{"formula": "GeBiSbSe4", "sg": "I-4m2", "xc": "PET-OMat-S (machine-learned potential)", "mean atomic volume [Å3/atom]": 27.8}
{"formula": "WMoN2", "sg": "P3m1", "case": "at 4 GPa", "xc": "PBEsol", "mean atomic volume [Å3/atom]": 9.8}
{"formula": "InGaSSe", "sg": "P-6m2", "xc": "PET-MAD-S 1.6+D3(BJ) (machine-learned potential)", "mean atomic volume [Å3/atom]": 25.1}
{"formula": "YInAlN3", "sg": "P3m1", "xc": "HSEsol", "calculated electronic band gap [eV]": 2.62}
{"formula": "Y3InO", "sg": "Pm-3m", "xc": "r2SCAN+rVV10", "polycrystalline Poisson's ratio ν (Hill average)": 0.253, "longitudinal sound speed in the polycrystalline material [km/s]": 5.100, "S-wave velocity of the polycrystalline material [km/s]": 2.934, "elastic-constant Debye temperature T_D [K]": 348.8}
{"formula": "La2NiSnO6", "sg": "P4/mmm", "xc": "PET-OMat-S (machine-learned potential)", "mean atomic volume [Å3/atom]": 13.1}
{"formula": "R8 Si", "sg": "R-3", "xc": "GFN1-xTB (tight binding)", "mean atomic volume [Å3/atom]": 19.9, "measured": "Si (Fd-3m): volume 20.02 Å³/atom (diffraction)"}
{"formula": "Fe2CoNiB4", "sg": "Pm", "xc": "PET-OMat-S (machine-learned potential)", "bulk modulus [GPa]": 267}
{"formula": "CdZnTe2", "sg": "P-4m2", "case": "-2.4% biaxial strain in the (110) plane", "xc": "bond-order (force field)", "remark": "without LO-TO splitting", "highest optical phonon frequency at Γ [cm-1]": 244}
{"formula": "pyrite-type silicon diarsenide", "sg": "Pa-3", "xc": "PBE+D3", "bulk modulus [GPa]": 82}
{"formula": "chalcopyrite zinc tin antimonide", "case": "under 2 GPa", "xc": "r2SCANh", "calculated electronic band gap [eV]": 0.81, "measured": "ZnSnSb2 (chalcopyrite, I-42d) at ambient pressure: band gap 0.4 eV (298 K)"}
{"formula": "2H-silver cobaltite", "case": "under biaxial strain of +2.25% in the (0001) plane", "xc": "PBEsol", "lattice parameter along the a axis [angstrom]": 2.907, "lattice constant c [angstrom]": 12.07, "calculated density [g cm⁻³]": 7.474, "nearest-neighbor distance averaged over all atoms [angstrom]": 1.960, "smallest first-neighbour distance of cobalt [angstrom]": 1.913, "distance from Co to its farthest first-shell neighbor [angstrom]": 1.913}